With DD-RSH-CAM, we obtain for PbI2 (#164) a theoretical DD-RSH-CAM band gap of 3.17 eV. As measured, it has a band gap of 2.3 eV (hexagonal, 300 K, direct).
With DD-RSH-CAM, we obtain for Ga2MgSe4 (#111) a theoretical DD-RSH-CAM band gap of 2.91 eV. In experiments on Ga2MgSe4 (defect chalcopyrite-like, tetragonal, I-4), the band gap is 2.96 eV (powder, 300 K, UV-Vis-NIR diffuse reflectance).
Calculations on Be7Te5Se2 (C2) with DD-RSH-CAM yield a theoretical DD-RSH-CAM band gap of 3.05 eV.